Calculated properties

crystal; space group; system; theory; remark; calculated bandgap [eV]; lab value
ordered Cd0.5Zn0.5Te; #160; under biaxial strain of -2.25% in the (0001) plane, other dimensions fixed; AM05; -; 0.83; -
pyrochlore La2Hf2O7; #227; -; hybrid DFT (HSE06); -; 5.97; La2Hf2O7 (Fd-3m): band gap 5.6 eV (film, photoconductivity)
Ga3P2As; #156; same cell size and shape as Al3P2As; DFT-PBEsol; -; 1.08; -
InGa2P3; I-4m2; -3.6% uniaxial strain along [100]; GW (G₀W₀@PBE); doubtful: the k-points may have missed a band edge, or a crossing of bands; 1.78; -
TaPF; #156; +2% axial strain in the [1-100] direction; PBE+D3(BJ); -; 0.00; -
Nb2O5; #55; -; HSEsol; -; 3.97; Nb2O5 (phase not stated): band gap 3.4 eV (approximate)
Ti2TaVS8; #35; biaxially strained by +0.5% in the (100) plane; DFT-PBEsol; -; 0.00; -
Ge2BiSbTeSe4; Cm; -3.6% biaxial strain in the (100) plane; HSE06@PBE; -; 0.36; -
Hf4ZrC4O; #160; +1.6% axial strain in the [1-100] direction; DFT (r2SCAN); -; 0.00; -
Cd3SeTe2; #44; -; PBE0; -; 2.12; -
delafossite CuRhO2; R-3m; +3.6% biaxial strain in the (0001) plane, other dimensions held; SCAN; -; 0.97; unstrained CuRhO2 (3-layer polytype, R-3m): band gap 1.9 eV (powder, absorption edge in diffuse reflectance)
TlNiO3; R3c; -; DFT (r2SCAN); -; 0.00; -